DFT results

r²SCAN+rVV10 run on LaY7O8H8 [P4mm] finished: calculated VBM–CBM gap = 2.43 eV
r²SCAN run on (11-20)-oriented Y4AgHg2In surface [R-3m], 12.9 Å film finished: calculated VBM–CBM gap = 0.00 eV
HSE06@PBE run on Sn4SeS7 [P3m1], two-dimensional structure, 1 layer finished: calculated VBM–CBM gap = 2.12 eV
DFT-LDA run on (11-20)-oriented Sc2InAlN4 surface [R-3m], 7.9 Å film finished: calculated VBM–CBM gap = 0.71 eV
vdW-DF-C09 run on (100)-oriented Co2AgCu4 surface [C2/m], 15.8 Å film finished: calculated VBM–CBM gap = 0.00 eV
r²SCAN run on (100)-oriented Fe3NiP2 surface [Pmn21], 5.3 Å film finished: calculated VBM–CBM gap = 0.00 eV
GGA-PBEsol run on Ga2Al3As4Sb [R3m], (11-20) surface, 6.1 Å film (remark: doubtful: the gap is so narrow that the bands may be crossed or inverted) finished: calculated VBM–CBM gap = 0.14 eV
r²SCAN run on (010)-oriented CaZn3O4 surface [Amm2], 3.9 Å film (remark: doubtful: the cells may differ in a second way, such as a distortion that only some of them made, so their differences needn't come from the stated change) finished: calculated VBM–CBM gap = 0.00 eV
DFT-LDA run on MnP2SnS6 [C2] finished: calculated VBM–CBM gap = 0.74 eV
HSE06@PBE run on Sr3P4 [Fdd2] finished: calculated VBM–CBM gap = 1.54 eV
optB88-vdW run on (100)-oriented In2SbAs surface [P-4m2], 11.4 Å film finished: calculated VBM–CBM gap = 0.38 eV; vs expt.: InAs0.50Sb0.50 (alloy, zinc blende, F-43m): band gap 0.11 eV (film, 5 K, magneto-infrared transmission)
GGA-PBE run on (110)-oriented half-Heusler TiPtGe surface, 12.5 Å film finished: calculated VBM–CBM gap = 0.16 eV
GGA-PBE run on InGaBi2 [P3m1], (11-20) surface, 4.6 Å film finished: calculated VBM–CBM gap = 1.16 eV
r²SCAN run on SnGeS4 [P2/m], two-dimensional structure, 1 layer finished: calculated VBM–CBM gap = 1.25 eV
r²SCAN run on In2BSb3 [Imm2] finished: calculated VBM–CBM gap = 0.00 eV
HSE06@PBE run on MoSeTe [R3m], two-dimensional structure, 3 layers finished: calculated VBM–CBM gap = 0.75 eV
HSE06@PBE run on rock-salt CsCl [Fm-3m], (001) surface, 6.9 Å film finished: calculated VBM–CBM gap = 5.88 eV; vs expt.: bulk CsCl (Pm-3m): band gap 8.3 eV
PBE+D3 run on CsNa4Ba [P-6m2] finished: calculated VBM–CBM gap = 0.00 eV
GGA-PBE run on (11-20)-oriented B2AsSb surface [R3m], 3.5 Å film finished: calculated VBM–CBM gap = 1.02 eV
r²SCAN+rVV10 run on (100)-oriented TiGeO4 surface [Cmmm], 9.6 Å film finished: calculated VBM–CBM gap = 1.54 eV
PBE+D3(BJ) run on Al3Sb2As [P3m1] finished: calculated VBM–CBM gap = 0.35 eV
GGA-PBE run on Al5P3Sb2 [I-4m2], (100) surface, 6.1 Å film finished: calculated VBM–CBM gap = 0.00 eV
PBEsol+D3(BJ) run on Li2O [Fm-3m] finished: calculated VBM–CBM gap = 4.86 eV; vs expt.: band gap 8.0 eV
HSE06@PBE run on (11-20)-oriented LiNbS3 surface [R-3], 9.2 Å film finished: calculated VBM–CBM gap = 1.75 eV
GGA-PBEsol run on (110)-oriented TlBi surface [F-43m], 14.5 Å film finished: calculated VBM–CBM gap = 0.00 eV
HSE06@PBE run on Li8SrCaB4O12 [P2/m] finished: calculated VBM–CBM gap = 6.25 eV
DFT-LDA run on BaMnGe [P4/nmm], (100) surface, 5.9 Å film finished: calculated VBM–CBM gap = 0.00 eV
vdW-DF-cx run on GaAlIn2O6 [R3] finished: calculated VBM–CBM gap = 1.88 eV
HSE06@PBE run on As4S3Se3 [Cm] finished: calculated VBM–CBM gap = 1.19 eV; vs expt.: As4S3Se3 (amorphous): optical gap 2.0 eV
AM05 run on Hf2Zr2S4Te3Se, two-dimensional structure finished: calculated VBM–CBM gap = 0.00 eV
HSE06@PBE run on Se2S [C2] finished: calculated VBM–CBM gap = 1.55 eV
HSE run on zinc-blende CuCl [F-43m], (110) surface, 9.4 Å film finished: calculated VBM–CBM gap = 2.71 eV; vs expt.: bulk CuCl (F-43m): band gap 3.31 eV